{"formula": "BaYCu2Sn2", "sg": "P-3m1", "case": "at the lattice parameters of BaYCu2Pb2", "xc": "r²SCAN", "mean nearest-neighbour distance [Å]": 2.935, "⟨d⟩ from the Sn site to its 3 NNs [Å]": 2.728}
{"formula": "Hf2WSi3C6", "sg": "P3m1", "xc": "LDA", "remark": "doubtful: it includes the strain energy of another functional's geometry", "formation energy per atom [eV per atom]": 0.08}
{"formula": "C8H8BrNSe2", "sg": "P21", "case": "at 2 GPa", "xc": "HISS", "computed VBM–CBM gap [eV]": 2.07}
{"formula": "ScS2", "sg": "C2/m", "xc": "r2SCAN+D3(BJ)", "formation energy per atom [eV per atom]": -1.89}
{"formula": "La3Fe2O3P2", "sg": "I4/mmm", "case": "+3% [100]/[001] shear strain", "xc": "PBEsol+DMFT", "largest paramagnetic-state d-shell local moment at long times [Bohr magnetons]": 0.232, "largest instantaneous d-shell magnetic moment [Bohr magnetons]": 1.569, "quasiparticle mass enhancement": 1.265}
{"formula": "WPd8", "sg": "I4/mmm", "case": "at the lattice parameters of WRu8", "xc": "r²SCAN", "DOS within ~0.2 eV of EF [states/eV per atom]": 0.642, "Voigt–Reuss–Hill shear modulus [GPa]": 98.84, "Hill-averaged Young's modulus [GPa]": 267.3, "elastic stiffness c11 [GPa]": 454.1, "elastic stiffness c12 [GPa]": 181.7, "elastic stiffness c13 [GPa]": 265.1}
{"formula": "CSe2", "sg": "P42/mnm", "case": "at a pressure of 4 GPa, P41212 starting geometry", "xc": "r2SCAN+rVV10", "ρ_calc [g cm⁻³]": 4.014, "mean nearest-neighbour distance [Å]": 1.686, "shortest C–X distance (X any atom) [Å]": 1.686}
{"formula": "ZnCd3SeTe3", "sg": "R3m", "xc": "r²SCAN", "orientationally averaged effective hole mass (harmonic average) [m_e]": 0.209}
{"formula": "Mo2VS3Se3", "sg": "Cm", "xc": "rev-vdW-DF2", "a-axis length [Å]": 15.40, "cell length b [Å]": 3.244, "unit-cell edge length c [Å]": 7.288, "ρ_calc [g cm⁻³]": 5.651, "mean nearest-neighbour distance [Å]": 2.422, "lattice angle β of the conventional cell [degrees]": 111.7}
{"formula": "Ba2SiTeSe3", "sg": "P21/m", "xc": "HSE06", "computed lowest direct bandgap [eV]": 2.725}
{"formula": "CBr4", "sg": "I-42m", "xc": "r2SCAN+D3(BJ)", "volume per atom [Å³ per atom]": 29.8, "lab value": "CBr4 (C2/c): volume = 31.88 Å³/atom (diffraction)"}
{"formula": "Fe7Co2", "sg": "P-3m1", "case": "under biaxial strain of +1.5% in the (0001) plane", "xc": "PBEsol", "a-axis length [Å]": 4.022, "unit-cell edge length c [Å]": 7.214, "ρ_calc [g cm⁻³]": 8.359, "mean nearest-neighbour distance [Å]": 2.394, "shortest Co–neighbor distance in the first coordination shell [Å]": 2.390, "distance from cobalt to the furthest atom in its first coordination sphere [Å]": 2.457}